DFT results

Within r²SCAN+D4, rhombohedral diarsenic triselenide (space group R$\bar{3}$m, no. 166) is found to have an elongation of the equilibrium shape of 1, a flatness of the equilibrium shape of 1.57, a share of the equilibrium shape on its main form of face of 38 %, a mean surface energy of the equilibrium shape of 0.21 J/m², a formation energy of a 5 nm particle of -0.054 eV per atom and a sphericity of the equilibrium shape of 0.90.
ScW24Mo7 (space group Fm-3m) was studied in DFT (r2SCAN), where its formation energy equals 0.01 eV/atom.
rhombohedral K$_4$MgBr$_6$ (space group R$\bar{3}$c, no. 167) was studied in DFT (r2SCAN), where its density equals 3.04 g/cm³, its energy above competing phases equals 0 meV/atom and its cohesive energy equals 3.11 eV/atom.
rhombohedral Li$_3$BiTe$_3$ (space group R$\bar{3}$, no. 148) was studied in hybrid DFT (HSE06), where its calculated least direct gap equals 2.44 eV and its calculated band gap with spin-orbit coupling equals 1.35 eV.
tetragonal MgAs$_4$ (space group P4$_1$2$_1$2, no. 92) was studied in r²SCAN+rVV10, where its calculated band gap equals 1.08 eV.
Within DFT (r2SCAN), TiSi2 (space group P6422) is found to have a formation energy of -0.51 eV/atom. Measurements on TiSi2 (Fddd) find a formation enthalpy of -170 kJ/mol (give or take 0.029, by high-temperature calorimetry).
Within r²SCAN+rVV10, CdIn2GeAs4 (space group I-42m) is found to have an elongation of the equilibrium shape of 1, a flatness of the equilibrium shape of 1, a share of the equilibrium shape on its main form of face of 52 %, a mean surface energy of the equilibrium shape of 0.722 J/m², a formation energy of a 5 nm particle of -0.088 eV per atom and a sphericity of the equilibrium shape of 0.94.
hexagonal Ni$_2$Mo$_3$O$_8$ (space group P6$_3$mc, no. 186) was studied in hybrid DFT (HSE06), where its magnetic moment equals 0.00 μB/atom.
MgZn4Te5 (space group I-4) was studied in r²SCAN+rVV10, where its bulk modulus equals 49 GPa.
Within hybrid DFT (HSE06), eulytite (bismuth orthosilicate) is found to have a calculated band gap of 5.33 eV. As measured, it has an optical gap of 4.35 eV (single crystal, transmission cut-off wavelength).
MgBeSn2P4 (space group I-4) was studied in DFT (r2SCAN), where its density equals 3.67 g/cm³, its energy above competing phases equals 29 meV/atom and its cohesive energy equals 3.52 eV/atom.
Within DFT (r2SCAN), triclinic ordered CuIn$_{0.5}$Al$_{0.5}$Se$_{1.5}$S$_{0.5}$ (space group P1, no. 1) is found to have a calculated least direct gap of 0.80 eV.
hexagonal La$_3$BeAlS$_7$ (space group P6$_3$, no. 173) was studied in DFT (r2SCAN), where its density equals 4.17 g/cm³, its energy above competing phases equals 66 meV/atom and its cohesive energy equals 5.32 eV/atom.
A neutral $\mathrm{Vac_{In}}$ center in tetragonal ScIn$_3$S$_6$ (space group I4$_1$/amd, no. 141) (under indium-rich conditions) was studied in r²SCAN+rVV10, where its formation energy equals 4.17 eV.
The (11$\bar{2}$0) face of rhombohedral Fe$_6$CoGe (space group R$\bar{3}$m, no. 166) was studied in DFT (r2SCAN), where its work function equals 4.78 eV.
BaLa2In2O7 (space group P42/mnm) was studied in DFT (r2SCAN), where its volume equals 15.3 Å³/atom. Measurements on it find a volume of 15.18 Å³/atom (diffraction).
Within DFT (r2SCAN), a $\mathrm{He_{i}}$ center in monoclinic Rh$_2$SnAs (space group P2$_1$/c, no. 14) is found to have a binding energy of one added He atom of -2.47 eV, a volume that one added He atom takes up of 6.5 Å³ and a change of the cell's net moment with one He atom added of 0.00 μB.
monoclinic InRuO$_4$ (space group P2$_1$/c, no. 14) was studied in hybrid DFT (HSE06), where its calculated band gap equals 1.77 eV.
Within hybrid DFT (HSE06), orthorhombic Ti$_3$GeO$_8$ (space group Cmmm, no. 65) is found to have a calculated least direct gap of 3.20 eV, a calculated band gap with spin-orbit coupling of 3.20 eV, a density of 4.74 g/cm³ and an energy above competing phases of 45 meV/atom.
orthorhombic MnAlSiO$_5$ (space group Pnma, no. 62) was studied in r²SCAN+U, where its shear modulus equals 62 GPa and its Young's modulus equals 161 GPa.
Within r²SCAN+rVV10, the (001) face of monoclinic ordered CdSnSb$_{0.5}$P$_{1.5}$ (space group C2, no. 5) (differently terminated) (remark: may be polar) is found to have a surface energy of 0.75 J/m2.
La2HgO2S2 (space group C2/m) was studied in DFT (r2SCAN), where its formation energy equals -2.56 eV/atom.
orthorhombic chromium antimonate (space group Cmmm, no. 65) was studied in r²SCAN+U, where its bulk modulus equals 222 GPa.
A $\mathrm{He_{i}}$ center in tetragonal ordered FeGe$_{0.5}$Si$_{0.5}$ (space group P4/mmm, no. 123) was studied in DFT (r2SCAN), where its binding energy of one added He atom equals -5.38 eV, its volume that one added He atom takes up equals 28.4 Å³ and its change of the cell's net moment with one He atom added equals 2.7 μB.
Within DFT-PBEsol, a neutral $\mathrm{Vac_{Pt}}$ center in tetragonal Pt$_5$PbSi (space group P4/mmm, no. 123) is found to have a change of the net moment by a vacancy of 0.00 μB.
orthorhombic Na$_2$NiP$_2$ (space group Cmcm, no. 63) was studied in DFT (r2SCAN), where its formation energy equals -0.53 eV/atom.
The (10$\bar{2}$) face of monoclinic Na$_2$CuF$_4$ (space group P2$_1$/c, no. 14) was studied in r²SCAN+U+rVV10, where its ionization potential equals 6.28 eV.
Within r²SCAN+rVV10, the (114) face of tetragonal Mg$_3$MnTe$_4$ (space group P$\bar{4}$m2, no. 115) is found to have a surface energy of 0.48 J/m2.
The (100) face of monoclinic Th$_4$Ge$_3$N$_2$ (space group C2/m, no. 12) was studied in r²SCAN+rVV10, where its work function equals 3.22 eV.
The (001) face of tetragonal ordered Mg$_{0.2}$Cd$_{0.8}$S (space group I$\bar{4}$m2, no. 119) was studied in r²SCAN+rVV10, where its surface energy equals 0.75 J/m2.
The (100) face of orthorhombic NbGaGe (space group Fdd2, no. 43) was studied in RPBE, where its adsorption energy of H by RPBE equals -0.08 eV.
trigonal CoNiAs$_2$ (space group P$\bar{3}$m1, no. 164) was studied in DFT (r2SCAN), where its volume equals 13.8 Å³/atom.